Calculated properties

mercury fluoride (HgF2) [P42/mnm]
functional: an optimally tuned hybrid (PBE-based)
tuned short-range Fock exchange fraction α: 34.8 %
WF spread Ω for the orbital used to tune the hybrid: 0.56 Å²

(110)-oriented Heusler Co2MnSi surface
functional: DFT (r2SCAN)
surface energy γ: 2.4 J/m²

Y2BeAl2O7 [P-421m]
functional: DFT (r2SCAN)
shear modulus μ: 72 GPa
tensile modulus: 184 GPa

aluminum vanadium oxide (AlV3O9) [C2/c]
functional: DFT (r2SCAN)
E_f: -2.6 eV atom⁻¹

thorium osmium aluminum hydride (ThOsAlH2) [P63/mmc], (10-13) slab
functional: DFT (r2SCAN)
surface energy γ: 1.4 J/m²

Ta2Be17 [R-3m]
functional: DFT (r2SCAN)
shear modulus μ: 168 GPa
tensile modulus: 366 GPa
expt.: Young's modulus = 310 GPa (266 K)

strontium iron oxide (SrFeO4) [I41/a]
functional: DFT (r2SCAN)
volume per atom: 14 A^3/atom

scandium tantalum mercury carbide (Sc2Ta3Hg2C4) [R-3m], (0001) slab
functional: DFT (r2SCAN)
surface energy γ: 0.8 J/m²

RbBaZrNbO6 [P4/nmm]
functional: DFT (r2SCAN)
E_f: -3.2 eV atom⁻¹

copper indium aluminum fluoride (CuIn5Al4F30) [P-1]
functional: r²SCAN+rVV10
largest atom-resolved magnetic moment: 1.24 μ_B
μ_0M_s: 0.00 T
FM stabilisation energy against the most favourable competing order: -1 meV per magnetic atom

(110)-oriented Sc2HfGe7Te12 surface [C2/m]
functional: r²SCAN+rVV10
surface energy γ: 0.4 J/m²

indium gallium sulfide (InGaS2) [Pmn21]
functional: r²SCAN+rVV10
mass density: 4.70 g/cm^3
cohesive energy: 3.65 eV atom⁻¹

intermetallic MnRuAl2 [Fm-3m]
functional: DFT (r2SCAN)
incompressibility: 153 GPa

Ag3Au8 [C2/m]
functional: DFT (r2SCAN)
E_f: -0.1 eV atom⁻¹

(331)-oriented intermetallic MgZrRh2 surface [Fm-3m]
functional: DFT (r2SCAN)
surface energy γ: 2.1 J/m²

Na2GeO3 [Cmc21]
functional: r²SCAN+rVV10
net spin moment: 0.0 μB/atom

K2Na2TlHg2VSe6S2 [P2]
functional: hybrid DFT (HSE06)
computed band gap Eg: 2.1 eV

calcium indium thorium telluride (Ca2InThTe4) [I4/mmm], (105) slab
functional: r²SCAN+rVV10
remark: perhaps lowered by a distortion
surface energy γ: 0.6 J/m²

intermetallic ZrTc [Pm-3m]
functional: DFT (r2SCAN)
incompressibility: 183 GPa

EuWO4 [I41/a]
functional: DFT (r2SCAN)
incompressibility: 76 GPa
expt.: bulk modulus = 65 GPa (powder, equation of state fitted to measured pressure-volume data)

(001)-oriented intermetallic V3AgZn2 surface [Cmme]
functional: DFT (r2SCAN)
workfunction: 4.5 eV

Ga2AlSe2S2 [Pnnm]
functional: G0W0 from r²SCAN
one-shot GW band gap: 2.95 eV

intermetallic Ca4Cu3Ga [Pmc21]
functional: DFT (r2SCAN)
volume per atom: 24 A^3/atom

KNbTeO6 [P312], (0001) surface
functional: DFT (r2SCAN)
ionization energy: 5.9 eV